First-principles data

Compound & Symmetry & Case & Functional & Volume [Å³/atom] & measured \\
\hline
cubic Cs$_2$PdH$_6$ & Fm$\bar{3}$m & - & MS1 & 20.7 & - \\
rhombohedral ordered Ga$_{0.6}$Al$_{0.4}$P$_{0.4}$Sb$_{0.6}$ & R3m & - & DFT-PBEsol & 25.1 & - \\
monoclinic Zn$_2$ScPd$_2$ & C2/m & - & WC & 15.2 & - \\
orthorhombic Fe$_3$GaGe$_2$ & Cmmm & - & SevenNet-l3i5 (machine-learned potential) & 14.6 & - \\
monoclinic GePb$_3$C$_3$Sn & Cm & - & DFT-r2SCAN & 20.8 & - \\
Xe & P63/mmc & at 1.5 GPa & rVV10 & 46.7 & - \\
tetragonal Sn$_{13}$C & I$\bar{4}$m2 & - & vdW-DF2 & 36.9 & - \\
triclinic C$_5$H$_3$ClN$_2$O$_2$ & P1 & pressure: 2 GPa & SevenNet-0+D3(BJ) (machine-learned potential) & 10.0 & C5H3ClN2O2 (P1) at ambient pressure: volume 11.50 Å³/atom (100 K, diffraction) \\